DFT results

crystal & space group & functional & remark & logarithmic volume derivative of the magnetic moment & bulk modulus B [GPa] & measured \\
\hline
hexagonal Ag₂AuV₃S₆ & No. 189 & DFT-r2SCAN & - & 9.09 & 62.6 & - \\
Gd2Ge2O7 & C2/m & DFT-r2SCAN & - & 0.01 & 118 & - \\
rhombohedral V₃Ru₃Si₂ & No. 160 & DFT-r2SCAN & - & 3.53 & 254 & - \\
orthorhombic V₂MnAl & No. 71 & DFT-r2SCAN & - & 2.65 & 95.1 & - \\
monoclinic Ba₃TaO₆ & No. 12 & DFT-r2SCAN & - & 0.30 & 88.5 & - \\
cubic Cu₆MgO₈ & No. 225 & DFT-r2SCAN & - & 0.49 & 148 & - \\
Co2Si-type Fe₂P & - & DFT-r2SCAN & - & 0.36 & 209 & Fe2P (P-62m): bulk modulus 165 GPa (powder) \\
orthorhombic Ho₅CoSb₂ & No. 62 & r²SCAN+rVV10 & 4f moments left out & 5.61 & 66.8 & - \\
orthorhombic Sr₂Ni₉Ga & No. 65 & DFT-r2SCAN & - & 1.29 & 122 & - \\
tetragonal Sc₄Fe₃Ga₁₆ & No. 123 & DFT-r2SCAN & - & 1.54 & 93.8 & - \\
cubic Y₁₀Mn₁₃C₁₈ & No. 217 & DFT-r2SCAN & - & 2.47 & 140 & - \\
orthorhombic VSb₂O₅ & No. 62 & r²SCAN+U & - & 0.10 & 23.7 & - \\
CoPt5Cu4 & P4/mmm & DFT-r2SCAN & - & -0.18 & 212 & - \\
rhombohedral Ca₃MnNi₈ & No. 160 & DFT-r2SCAN & - & 0.67 & 112 & - \\
monoclinic Sc₆ZnAl₃ & No. 11 & DFT-r2SCAN & - & -0.32 & 74.4 & - \\
tetragonal NiFeN & No. 123 & DFT-r2SCAN & - & 0.98 & 198 & - \\
hexagonal La₆RhTe₂ & No. 189 & r²SCAN+rVV10 & - & 6.16 & 52.6 & - \\
orthorhombic Sc₃Zr₂Al & No. 65 & DFT-r2SCAN & - & 1.06 & 74.1 & - \\
cubic ScCo₄Zn & No. 216 & DFT-r2SCAN & - & 0.83 & 153 & - \\
trigonal ZnPtAsO₆ & No. 163 & DFT-r2SCAN & - & 0.08 & 149 & - \\
monoclinic Co₂In₃ & No. 12 & DFT-r2SCAN & - & 1.16 & 84.9 & - \\
FePd2Pt9 & P4/mmm & DFT-r2SCAN & - & 0.86 & 248 & - \\
tetragonal NbFeNi₂ & No. 139 & DFT-r2SCAN & - & 1.13 & 200 & - \\
Sr3Ta2MoO9 & P-3m1 & r²SCAN+U & - & 0.70 & 182 & - \\